* Zr₃Al₃C₅ (P6₃/mmc): r2SCAN+rVV10 cell volume per atom 12.2 Å³ per atom
* SrLaRu2O6 (Pmn21): DFT (r2SCAN) cell volume per atom 12.3 Å³ per atom
* rutile-type ReO₂: DFT (r2SCAN) cell volume per atom 10.8 Å³ per atom; vs measured: ReO2 (Pbcn): volume 10.41 Å³/atom (diffraction)
* CsRbGa₂TaO₅(AsO₄) (P2₁2₁2₁): DFT (r2SCAN) cell volume per atom 18.1 Å³ per atom
* Ba₂ThTe₄ (Pbam): r2SCAN+rVV10 cell volume per atom 41.1 Å³ per atom
* Cu₃Cd₆In₃Sn₂S₁₄ (P1): r2SCAN+rVV10 cell volume per atom 23.8 Å³ per atom
* Li₂MgSc₄Ge₂Si₆O₂₄ (P-1): PBE0 cell volume per atom 12.0 Å³ per atom
* AgZnAuSiTe₄ (I-4): HSE06+D3 cell volume per atom 28.1 Å³ per atom
* Hf₃NiGe₃ (C2/m): DFT (r2SCAN) cell volume per atom 16.9 Å³ per atom
* Mg₂Zn (Pnnm): DFT (r2SCAN) cell volume per atom 19.4 Å³ per atom
* Zr3Nb5Cu4 (P4/mmm): DFT (r2SCAN) cell volume per atom 17.1 Å³ per atom
* SiTe₂O₈ (C2): hybrid DFT (HSE06) cell volume per atom 12.4 Å³ per atom